DFT results

compound; space group; case; functional; remark; result; lab value
rubidium fluoride; Fm-3m, no. 225; (001) facet, film 5.5 angstroms in thickness; HSE06@PBE; -; electron affinity χ 0.68 eV; -
RbLi2H3; P-3m1, no. 164; Zn-on-Li substitution, 1 in every 8 substituted; SCAN; doubtful: it includes the strain energy of another functional's geometry; ΔE_sub 2.13 eV; -
MgZrN2; R-3m, no. 166; -; DFT (PBE); -; V/N 11.6 Å^3/atom; -
Hf2ZrSe6; P-31m; sheet, 2 layers; PBE0@PBE; -; theoretical band gap 1.81 eV; -
SnS2; I-42d; (110) surface, 10.2 Å film; HSE06@PBE; -; electron affinity χ 4.65 eV; SnS2 (P-3m1): electron affinity 4.16 eV (single crystal, 300 K, slight surface contamination, possible band bending, XPS and IPES)
CdHgSTe; R3m; (11-20) surface, 4.5 Å film; DFT (PBE); -; E_vac − E_VBM 5.51 eV; -
Sn2Ge2H; -; ultrathin sheet, outermost H replaced by F; DFT (PBEsol); doubtful; WF 7.47 eV; -
BiSbSe3; -; ultrathin sheet; DFT (PBE); -; electron affinity χ 5.10 eV; -
CoNi2Si6; I4/mmm, no. 139; -; DFT (PBE); -; "cell length a 3.819 Å; c 16.19 Å; crystal density 4.848 g/cc; average distance from each atom to its closest neighbor 2.325 Å; min. internuclear distance 2.321 Å"; -
barium hydride chloride; -; (100)-oriented film, thickness ~9 Å, Ca replacing the outermost Ba atoms; PBE0@PBE; -; E_vac − E_VBM 7.07 eV; -
zirconium disilicide; Fddd, no. 70; -; r2SCAN meta-GGA; -; V/N 16.6 Å^3/atom; ZrSi2 (Cmcm): volume 16.79 Å³/atom (diffraction)
TaW2Mo; C2/c, no. 15; (001) facet, film 9.0 angstroms in thickness; DFT (PBEsol); -; WF 4.74 eV; -